DFT results

Compound  Symmetry  System  experimental value  Theory  Remark  Result
NbNi3Ta  P4mm  m/n superlattice, m = 1, n = 1  -  DFT (r2SCAN)  -  volume 13.5 Å³ per atom
BiSnTl  P3m1  -  -  PET-OMAD-S (machine-learned potential)  -  energy of formation 0.02 eV per atom
GeLa4Si3  Pmm2  -  -  hybrid DFT (HSE06)  -  volume 26.0 Å³ per atom
Ga4LaMg  F-43m  -  -  MACE-MPA-0 (machine-learned potential)  -  highest zone-centre vibration of the computed cell 190.0 cm⁻¹
TiV2MoN2  Imm2  -  -  PET-OMAD-S (machine-learned potential)  -  energy of formation -0.99 eV per atom
AuB2  P6/mmm  -  a = 3.14, c = 3.52 Å (diffraction)  DFT (r2SCAN)  -  density 10.98 g/cm³; mean distance to the nearest neighbour 2.067 Å; lattice constant a 2.995 Å; lattice constant c 4.253 Å; mean distance from Au to its 12 nearest neighbours 2.741 Å
B2In  P6/mmm  -  -  DFT (r2SCAN)  -  density of states within about 0.4 eV of the Fermi level 0.261 states/eV per atom; shear modulus (Hill average) 43.84 GPa; Young's modulus (Hill average) 116.7 GPa; elastic constant C11 337.3 GPa; elastic constant C12 75.81 GPa; elastic constant C13 84.14 GPa
O4TiZr  Pmmm  m/n superlattice, m = 1, n = 1  O4TiZr (orthorhombic, Pbcn): density = 5.06 g/cm³  hybrid DFT (HSE06)  -  density 4.857 g/cm³; mean distance to the nearest neighbour 1.999 Å; lattice constant a 3.109 Å; lattice constant b 6.663 Å; lattice constant c 6.702 Å; mean distance from Ti to its 6 nearest neighbours 2.002 Å
Hf2N2TiZr  P2/m  m/n superlattice, m = 2, n = 2  -  DFT (PBEsol)  -  density of states within about 0.4 eV of the Fermi level 0.759 states/eV per atom
Ti4InPb  C2/m  2 + 2 superlattice  -  TM  doubtful: it includes the strain energy of another functional's geometry  energy of formation -0.16 eV per atom
Pt2Ta  Cmcm  -  -  DFT (r2SCAN)  -  energy of formation -0.81 eV per atom
AgCo2  I4/mmm  -  -  AM05  -  density of states within about 0.4 eV of the Fermi level 0.920 states/eV per atom; spin polarisation near the Fermi level -60.06 %; largest spin moment on one atom 1.594 μB